PBE+SOC gives rhombohedral ordered Sn$_{0.6}$Ge$_{0.3}$Si$_{0.1}$ (space group R3m, No. 160) an average DOS within approximately ±0.2 eV of the Fermi level of 0.124 states/eV per atom. PET-OMAD-S (machine-learned potential) predicts that orthorhombic Ag1 Li1 S6 Ta2 (space group Cmmm, No. 65) (at 4.5 GPa) has a volume of 18.7 Å³ per atom. PBE+U gives triclinic K6 Ni1 O5 Pb1 (space group P$\bar{1}$, No. 2) a lattice constant a of 6.399 Å, a lattice constant b of 7.646 Å and a lattice parameter c of 12.55 Å. DFT (PBE) gives rhombohedral ordered Ge$_{1.5}$Si$_{1.5}$N$_4$ (space group R3, No. 146) (-1.2% biaxial strain in the (10-10) plane) (remark: doubtful) a hole effective mass (harmonic mean over directions) of 1.443 mₑ and a strain energy per atom of 4.437 meV/atom. DFT (r2SCAN) gives orthorhombic Ca2 O4 Rh1 (space group Cmce, No. 64) a volume of 12.4 Å³ per atom. DFT (r2SCAN) predicts that β-tridymite SiO2 (space group P63/mmc) has a CBM effective mass of 0.60 mₑ. As measured, SiO2 (amorphous) has an electron mass of 0.5 m_e (film, tunnelling effective mass, thermally grown thin oxide, Fowler-Nordheim tunnelling). DFT (PBEsol) predicts that orthorhombic Cl1 H2 K1 O1 (space group Cmcm, No. 63) has a heat of formation of -1.45 eV per atom. DFT (LDA) predicts that trigonal Bi1 Cl1 Nb1 (space group P3m1, No. 156) has an average DOS within approximately ±0.2 eV of the Fermi level of 0.572 states/eV per atom and a Fermi velocity averaged over the Fermi surface of 4.236 10⁵ m/s. DFT (PBEsol) gives trigonal Si5 Sn7 (space group P3m1, No. 156) an average DOS within approximately ±0.4 eV of the Fermi level of 0.132 states/eV per atom. PBE+D3(BJ) predicts that hexagonal Mo1 Re1 S2 Te2 (space group P$\bar{6}$m2, No. 187) has a volume of 19.8 Å³ per atom. DFT (PBE) gives rhombohedral Be1 Hg1 S2 (space group R3m, No. 160) (remark: doubtful) a low-frequency dielectric constant of 15.1. HSE06@PBE predicts that a 2D form of Mg1 O2 Pb1 (+4% biaxial strain in its plane) has a CBM depth below vacuum of 2.56 eV. DFT (PBE) gives InBN2 (space group R-3m) a hole effective mass (harmonic mean over directions) of 0.484 mₑ. GFN1-xTB (tight binding) gives trigonal S3 Se1 Ti1 W1 (space group P3m1, No. 156) (at 1.5 GPa) (remark: doubtful: it relaxed to a cell whose proportions differ from the given one's by over 8%) a volume of 16.7 Å³ per atom. DFT (r2SCAN) gives monoclinic N2 O1 Si1 Ti1 (space group P2$_1$, No. 4) (+3% biaxial strain in the (001) plane) a lattice constant a of 5.753 Å, a lattice constant b of 5.171 Å, a lattice parameter c of 5.533 Å, a crystal density of 2.752 g/cm3, a mean distance to the closest neighbouring atom of 1.721 Å and a smallest first-neighbour distance of silicon of 1.642 Å. DFT (PBE) gives CdSnTe2 (space group P4mm) (remark: doubtful: it includes the strain energy of another functional's geometry) a heat of formation of -0.06 eV per atom. DFT (PBEsol) gives Mg2CdZnS4 (space group Pm) a computed minimum direct band gap of 2.049 eV. HSE06@PBE gives rhombohedral ordered In$_{0.5}$Al$_{0.5}$Sb (space group R3m, No. 160) (+6.75% shear strain between [1-100] and [0001]) a computed minimum direct band gap of 0.505 eV. PW91 gives a 2D form of As1 Br1 Zr1 (+1.2% uniaxial strain in its plane, at right angles to a shortest lattice vector) (remark: doubtful) an ionization potential of 5.26 eV. MACE-MPA-0 (machine-learned potential) gives Li2Ca2Mg2O5 (space group P-3m1) a lowest q = 0 optical phonon frequency ν$_{opt}$ (minus sign if imaginary) of 120.4 cm-1. DFT (PBE) predicts that Ir (iridium) (at 4 GPa) has a volume of 14.3 Å³ per atom. In the lab, Ir (Fm-3m) at ambient pressure shows a volume of 14.15 Å³/atom (diffraction). DFT (PBE) predicts that Co (space group Fm-3m) has a second-order elastic constant C$_{44}$ of 149.7 GPa, a maximum site-projected spin moment of 1.755 μB, a v$_t$ (polycrystal) of 3.419 km/s and an elastic Debye temperature θ$_D$ of 512.4 K. In the lab, it shows a C44 of 92 GPa (298 K) and a Debye temperature of 410 K (cubic). In the lab, Co (P63/mmc) shows a transverse speed of sound of 3.1 km/s (293 K). In the lab, Co (cubic close-packed (fcc), nanocrystalline, Fm-3m) shows an ordered moment of 1.8 μB (film, 21.6 nm, for Co, 300 K, SQUID magnetometry). DFT (PBEsol) predicts that tetragonal Hf1 Nb1 O4 (space group P$\bar{4}$m2, No. 115) (+1.5% uniaxial strain along [100]) has a lattice parameter c of 5.030 Å, a crystal density of 8.761 g/cm3, a mean distance to the closest neighbouring atom of 2.048 Å, a smallest first-neighbour distance of hafnium of 2.054 Å, a maximum first-shell Hf–neighbour separation r$_{max}$ of 2.070 Å and a mean transverse normal strain of -0.464 %. DFT (r2SCAN) predicts that hexagonal Al4 I1 K1 O6 (space group P6/mmm, No. 191) has a computed minimum direct band gap of 2.427 eV.